Computed values

| crystal | space group | case | theory | V/N [Å^3/atom] | expt. |
|---|---|---|---|---|---|
| PbSi3CGe3 | Amm2, orthorhombic | ε_biax = +1.5% in the (010) plane | DFT-PBEsol | 19.0 | - |
| LaIrZn | P-6m2, hexagonal | - | DFT-PBEsol | 21.2 | - |
| LiNb3O8 | C2/c, monoclinic | - | DFT-PBEsol | 11.4 | LiNb3O8 (P21/c): volume 11.40 Å³/atom (diffraction) |
| Ti2Co | I4/mcm | - | DFT-HSE06 | 14.6 | Ti2Co (Fd-3m): volume 12.70 Å³/atom (diffraction) |
| ordered GaAs0.8Sb0.2 | Cm, monoclinic | - | MACE-MPA-0 (machine-learned potential) | 24.8 | - |
| Pb4SnS3Se2 | Imm2, orthorhombic | ε_biax = -2% in the (100) plane | HSE12s+SOC | 26.5 | - |
| ScHBrI | R3m, rhombohedral | - | DFT (LDA) | 20.1 | - |
| ZrTi3Si4 | Pm | - | r2SCAN+SOC | 15.5 | - |
| Ba2LuNbO6 | Fm-3m | - | HISS+SOC | 14.5 | - |
| RbNaCdTe2 | I-4m2, tetragonal | - | DFT-r2SCAN | 35.1 | - |
| ordered MgS0.6Se0.4 | Cm, monoclinic | ε_biax = -1.2% in the (001) plane | PET-OMAD-S (machine-learned potential) | 23.7 | - |
| GaAsO4 | C2221, orthorhombic | - | DFT-r2SCAN | 14.8 | GaAsO4 (P3121): volume 13.63 Å³/atom (293 K, diffraction) |